Calculated properties

DFT-LDA gives YAlCO [P6$_3$mc, No. 186] a computed minimum direct energy gap of 2.041 eV.
HISS predicts that a sheet of RhSbS3 [P21/m] (3 layers) has a computed minimum direct energy gap of 1.489 eV.
HSEsol gives the (11-20) surface of Pb2SeTe [R3m] (8.7 Å film) a computed minimum direct energy gap of 1.902 eV. In the lab, bulk PbSe0.5Te0.5 (alloy, Fm-3m) shows a band gap of 0.3 eV (300 K, optical gap).
HSE06+D3 predicts that an isolated sheet of HfSn$_4$SSe$_9$ [Cm, No. 8] (thickness 1 layer) has a computed minimum direct energy gap of 1.532 eV.
HSE06+D3 gives an isolated sheet of CdI$_2$ [P$\bar{3}$m1, No. 164] (4 ML) a computed minimum direct energy gap of 3.469 eV. As measured, CdI2 (P63mc) has a smallest direct gap of 3.8 eV (at an unstated temperature, by optical reflectivity, on a single crystal).
PBEsol+D3 gives an isolated sheet of La$_2$GeI$_2$ [P$\bar{3}$m1, No. 164] (2 ML) a computed minimum direct energy gap of 0.300 eV.
HSE predicts that the (100) surface of K2TlPO4 [Imm2] (8.5 Å film) has a computed minimum direct energy gap of 3.380 eV.
HSE06+D3 predicts that an isolated sheet of MgBrAt [C2/m, No. 12] (thickness 1 layer) has a computed minimum direct energy gap of 3.942 eV and a directionally averaged hole effective mass (harmonic mean) of 0.413 m₀.
r2SCAN+SOC predicts that the (010) surface plane of LaYS$_3$ [P2$_1$/m, No. 11] (11.9 Å thick layer) has a computed minimum direct energy gap of 1.831 eV.
r²SCAN gives MgZn$_3$Te$_4$ [P3m1, No. 156] a computed minimum direct energy gap of 1.839 eV. When MgZn3Te4 (alloy, F-43m) is measured, the band gap is 2.4 eV (UV-vis-NIR transmittance).
TASK predicts that the (100) surface of KNa2P [Pmmn] (19.6 Å film) has a computed minimum direct energy gap of 1.858 eV.
r²SCAN gives the (100) surface plane of Ga$_2$Al$_3$P$_5$ [C2, No. 5] (8.6 Å thick layer) a computed minimum direct energy gap of 1.111 eV.
DFT-LDA predicts that the (100) surface of Na5InO4 [Pmmn] (11.0 Å film) has a computed minimum direct energy gap of 1.388 eV.
HSE12 predicts that BaSnO3 [R-3] has a computed minimum direct energy gap of 5.371 eV. In the lab, BaSnO3 (Pm-3m) shows a smallest direct gap of 3.5 eV (single crystal, onset of direct absorption, approximate, ellipsometry).
HISS+SOC predicts that the (100) surface plane of Hg$_2$Zn$_3$S$_5$ [Imm2, No. 44] (3.9 Å thick layer) has a computed minimum direct energy gap of 3.430 eV.
HSE gives the (10$\bar{1}$1) surface plane of RaAs$_2$O$_6$ [P$\bar{3}$1m, No. 162] (10.4 Å thick layer) a computed minimum direct energy gap of 4.848 eV.
r²SCAN predicts that the (100) surface of InAl2NP2 [Imm2] (7.5 Å film) has a computed minimum direct energy gap of 2.042 eV.
r²SCAN predicts that the (001) surface of Sc2MoO6 [P42/mnm] (13.9 Å film) has a computed minimum direct energy gap of 2.070 eV.
SCAN+rVV10 gives an isolated sheet of Hf$_2$Zr$_2$S$_5$Te$_3$ [Pm, No. 6] (thickness 1 layer) (remark: doubtful: the gap is so narrow that the bands may be crossed or inverted) a computed minimum direct energy gap of 0.182 eV.
HSE predicts that the (001) surface of KBH4 [P42/nmc] (9.8 Å film) has a computed minimum direct energy gap of 6.922 eV.
PBEsol+D3(BJ) predicts that an isolated sheet of AsO$_2$ [Pnma, No. 62] (2 ML) has a computed minimum direct energy gap of 3.548 eV.
HISS predicts that barite-type KBF$_4$ has a computed minimum direct energy gap of 11.55 eV.
LDA+SOC predicts that SbTeCl [P3m1, No. 156] has a computed minimum direct energy gap of 0.660 eV.
r2SCAN+rVV10 predicts that a sheet of Sn2S3Se [P-1] (2 layers) has a computed minimum direct energy gap of 1.560 eV.